Computed values

Formula  Symmetry  Case  Method  Remark  Compression modulus [GPa]  lab value
HfGeO4  P4/nbm  -  PBEsol  -  247  HfGeO4 (I41/a): bulk modulus 242 GPa (high-pressure angle-dispersive powder X-ray diffraction)
HgCd5Se2Te4  P3m1  -  PET-OMat-S (machine-learned potential)  -  37  -
PbZrO2Se  P4/mmm  -  PBEsol  -  111  -
Cu2MnSn  Ama2  -  PET-OMat-S (machine-learned potential)  not the ground state  83  -
rock-salt ZrN  Fm-3m  -  SevenNet-l3i5 (machine-learned potential)  -  240  bulk modulus 248 GPa
SnZrO3  Pm-3m  -  MACE-MPA-0 (machine-learned potential)  -  159  -
YSc2Al2N5  R3m  -  PET-OMat-S (machine-learned potential)  -  198  -
RuNiBi2  P-3m1  -  MACE-MPA-0 (machine-learned potential)  -  97  -
wurtzite BeTe  -  -  PBE+D3  doubtful  107  BeTe (zinc blende (B3), F-43m): bulk modulus 66.8 GPa (powder, 300 K)
Hg2STe  R3m  on the lattice of Cd2STe  LDA  -  57  -
YSc2InN4  P2/m  -  PET-OMat-S (machine-learned potential)  -  173  -
LuPd2  I4/mmm  -  PBE  -  110  -